Calculated properties

Task: estimate the HSE12 result for Ge1 Pd1 Y2(010) (Amm2) (3.9 Å thick) (remark: doubtful: it includes the strain energy of another functional's geometry).
Answer: surface energy 1.30 J/m2

Task: estimate the PET-OMat-S (machine-learned potential) result for Al1 Te2 Y6 (P6̄2m) (remark: without LO-TO splitting).
Answer: highest zone-center phonon frequency 297 cm-1

Q: What does hybrid DFT (HSE06) give for the (100) surface of GeSi3 (Pmmn) (11.7 Å film, hydrogen-capped)?
A: The distance between the film's outermost nuclei other than H is 9.717 Å and the shortest distance between two atoms other than H is 2.341 Å.

Q: What does DFT (PBEsol) give for a (100)-oriented film of Mg1 O4 Zn3 (about 11 Å thick, with cadmium in place of the outermost zinc)?
A: The electron affinity is 3.22 eV.

Q: What does r2SCAN+SOC give for the (100) surface of CaRuCuSi2 (I-4m2) (6.0 Å film)?
A: The density of states within about 0.2 eV of the Fermi level is 0.466 states/eV per atom.

Q: What does r2SCAN+rVV10 give for a neutral Ni monovacancy (V_Ni) (site 1 of 4) in Fe1 Ni9 Zr2 (P4/mmm) (cell size N_atoms = 48)?
A: The density of states within about 0.4 eV of the Fermi level is 0.389 states/eV per atom, the spin polarisation near the Fermi level is -41.12 %, the net spin moment of the cell is 20.55 μB and the largest spin moment on one atom is 3.348 μB.

Q: What does SevenNet-l3i5 (machine-learned potential) give for a neutral O monovacancy (V_O) (site 2 of 3) in O5 P1 Rh1 (C2/c) (28-atom cell, μi = μi(pure element))?
A: The formation energy is 1.12 eV.

Q: What does hybrid DFT (HSE06) give for the (100) surface of BeCd3Te4 (I-42m) (9.4 Å film)?
A: The surface energy is 0.71 J/m2.

Q: What does DFT (r2SCAN) give for a neutral Al monovacancy (V_Al) (site 1 of 3) in Ag7 Al3 (P1) (Al-rich environment, 30 atoms per supercell)?
A: The formation energy is 0.64 eV.

Task: estimate the DFT (PBEsol) result for Bi1 La1 O2 Te1 (I4mm).
Answer: theoretical smallest direct gap 1.251 eV

Task: estimate the N12-SX result for Cs2 F5 O1 V1 (I4mm).
Answer: theoretical smallest direct gap 4.817 eV

Task: estimate the SevenNet-l3i5 (machine-learned potential) result for a neutral Fe vacancy (site 1 of 4) in Fe7Ni (R-3m) (32-atom cell, Fe-rich).
Answer: formation energy 1.50 eV

Q: What does DFT (PBEsol) give for BiAl2BO6 (C2)?
A: The volume is 12.0 Å³/atom.

Task: estimate the hybrid DFT (HSE06) result for Pd substituting for Ca in CaCu2O3 (Pmmn) (1 in 8) (remark: doubtful: the cells may differ in a second way, such as a distortion that only some of them made, so their differences needn't come from the stated change).
Answer: density of states within about 0.4 eV of the Fermi level 0.143 states/eV per atom

Task: estimate the DFT (r2SCAN) result for Ag2 Al7 Y3 (R3̄m).
Answer: lattice constant a 5.536 Å and lattice constant c 26.24 Å
Experimentally, it has a = 5.543, c = 26.256 Å (polycrystal, powder XRD).

Task: estimate the HSEsol result for Ag3 Bi1 O4 (P4̄3n).
Answer: theoretical band gap 0.00 eV